Simulation summary

We ran rSCAN on intermetallic MoNi in #123 and found that its density of states within about 0.2 eV of the Fermi level is 0.982 states/eV per atom and its mean Fermi velocity is 4.125 10⁵ m/s.
We ran WC on ScSn3Ge4 in Pm-3m (remark: doubtful) and found that its density of states within about 0.2 eV of the Fermi level is 0.605 states/eV per atom.
We ran r2SCAN on the lanthanum iron phosphide LaFe2P2 in #139 ((001) in-plane biaxial strain of +1.6%) and found that its density of states within about 0.2 eV of the Fermi level is 0.642 states/eV per atom.
We ran r2SCAN on rhombohedral elemental antimony (remark: doubtful) and found that its density of states within about 0.2 eV of the Fermi level is 0.057 states/eV per atom.
When SnHgSe2 in R-3m is calculated with PBE, the density of states within about 0.2 eV of the Fermi level is 0.372 states/eV per atom and the mean Fermi velocity is 6.323 10⁵ m/s.
We ran MS2 on the calcium carbide CaC6 in #221 (in the CaB6 lattice) and found that its density of states within about 0.2 eV of the Fermi level is 0.322 states/eV per atom.
When intermetallic Ag3Pd3Sn2 in #187 is calculated with r2SCAN, the density of states within about 0.2 eV of the Fermi level is 0.408 states/eV per atom.
We ran rev-vdW-DF2 on TaWSe2Te2 in #156 and found that its density of states within about 0.2 eV of the Fermi level is 0.530 states/eV per atom.
We ran rev-vdW-DF2 on B4NAsSb2 in #160 and found that its density of states within about 0.2 eV of the Fermi level is 0.095 states/eV per atom.
We ran LDA on GaAlNSb in #156 and found that its density of states within about 0.2 eV of the Fermi level is 0.349 states/eV per atom.
When cobalt metal (Co) in #139 is calculated with LDA, the density of states within about 0.2 eV of the Fermi level is 1.421 states/eV per atom, the mean Fermi velocity is 3.157 10⁵ m/s, the spin polarisation near the Fermi level is -76.61 % and the largest spin moment on one atom is 1.619 μB. In experiments on Co (P63/mmc), the ordered moment is 1.71 μB (powder, for Co).
When the tantalum vanadium phosphide Ta2VP3 in #174 is calculated with PBE, the density of states within about 0.2 eV of the Fermi level is 0.486 states/eV per atom.
When intermetallic NbMo in #166 is calculated with PBEsol, the density of states within about 0.2 eV of the Fermi level is 0.899 states/eV per atom.
We ran PBE on Ga3NSb2 in #156 and found that its density of states within about 0.2 eV of the Fermi level is 0.240 states/eV per atom.
When intermetallic TbAg2Ga in #225 (-2.4% uniaxial strain parallel to [001]) is calculated with SCAN, the density of states within about 0.2 eV of the Fermi level is 1.427 states/eV per atom, the mean Fermi velocity is 1.804 10⁵ m/s, the spin polarisation near the Fermi level is -80.61 % and the largest spin moment on one atom is 5.865 μB.
We ran r²SCAN+SOC on InBNSb in #156 ((0001) in-plane biaxial strain of +2.4%) and found that its density of states within about 0.2 eV of the Fermi level is 0.116 states/eV per atom.